First-principles data

hafnium titanium oxide (HfTiO4) [Pc, #7]
functional: GW (G0W0 from PBEsol)
calculated band gap E_g: 4.68 eV
experiment: HfTiO4 (orthorhombic, Pbcn): optical gap 3.42 eV (film, annealed, indirect allowed transition, XPS Hf:Ti 0.38:0.62, optical absorption)

indium vanadium carbide (InVC2) [R3m, #160], (11-20) slab, 8.5 Å film
functional: HSEsol
calculated band gap E_g: 0.83 eV

β-NaFeO2-type MgSiN2, (0 1 0) slab, 6.5 Å film
functional: GGA-PBE
calculated band gap E_g: 2.63 eV
experiment: bulk MgSiN2 (Pna21): band gap 5.6 eV (X-ray emission and absorption)

Nb6BC3 [Amm2, #38]
functional: GGA-PBEsol
calculated band gap E_g: 0.00 eV

W2MoS3Se3 [Cm], sheet, 1 layer
functional: HSE06@PBE
calculated band gap E_g: 2.31 eV

CdHgSeTe [R3m, #160], (11-20) slab, 6.7 Å film
functional: HSEsol
calculated band gap E_g: 1.81 eV

Zn2SSe [R3m, #160]
functional: HSE
calculated band gap E_g: 2.71 eV

bismuth sulfide (Bi2S3) [C2/m, #12]
functional: r²SCAN+D4
calculated band gap E_g: 1.06 eV
experiment: Bi2S3 (orthorhombic, Pnma): band gap 1.3 eV

periclase (MgO), (0 0 1) slab, 17.0 Å film
functional: HSE
calculated band gap E_g: 4.98 eV
experiment: bulk MgO (Fm-3m): band gap 7.77 eV

SnPbSTe [R3m, #160], (11-20) slab, 4.4 Å film
functional: GGA-PBE
calculated band gap E_g: 1.27 eV

In2AsSb [P3m1, #156], (11-20) slab, 8.9 Å film
functional: DFT-LDA
calculated band gap E_g: 0.95 eV
experiment: InAs0.50Sb0.50 (alloy, zinc blende, F-43m): band gap 0.11 eV (film, 5 K, magneto-infrared transmission)

LaYO3 [P3m1], (11-20) surface, 7.6 Å film
functional: PBE0@PBE
calculated band gap E_g: 4.98 eV

AgInTeSe [Pmm2, #25]
functional: GGA-PBE
calculated band gap E_g: 0.00 eV

magnesium zinc oxide (Mg3Zn2O5) [C2/m, #12]
functional: GGA-PBEsol
calculated band gap E_g: 2.49 eV

Si3C [R3m, #160], (11-20) slab, 6.6 Å film
functional: DFT-LDA
calculated band gap E_g: 0.00 eV

beta-Ge3N4 [P6_3/m, #176]
functional: GLLB-SC
calculated band gap E_g: 3.64 eV